[optB88-vdW] trigonal WSSe (space group P3m1), under biaxial strain of +1.5% in the (0001) plane: calculated band gap = 0.42 eV [lab value: WSSe (R3m): optical gap 1.77 eV (film, 1 layer, 295 K, micro-photoluminescence peak)]
[PET-MAD-S 1.6 (machine-learned potential)] monoclinic TaTiNbMo3 (space group P2_1/m): polycrystalline shear wave velocity = 2.522 km/s, elastic-constant Debye temperature T_D = 329.2 K
[DFT (PBEsol)] monoclinic AgCd2GaTe4 (space group Pm): bulk elastic modulus = 43 GPa
[DFT (PBEsol)] orthorhombic BaSrZr2O6 (space group Imm2), -2% uniaxial strain parallel to [100]: atomic volume = 14.0 Å3/atom
[MACE-MPA-0 (machine-learned potential)] rhombohedral ScZrP2 (space group R-3m) (remark: without LO-TO splitting): highest phonon wavenumber at q = 0 (without LO–TO splitting) = 347 1/cm
[r2SCAN meta-GGA] tetragonal CrCo2Ge (space group P4/mmm), under biaxial strain of +1.6% in the (110) plane: magnetic moment per atom = 1.00 μB per atom
[DFT (PBEsol)] orthorhombic NbW (space group Amm2), -1.6% uniaxial strain parallel to [001]: atomic volume = 16.4 Å3/atom
[PET-OMat-S+D3(BJ) (machine-learned potential)] triclinic C8H12O4 (space group P-1), at 2 GPa (remark: without LO-TO splitting): highest phonon wavenumber at q = 0 (without LO–TO splitting) = 3486 1/cm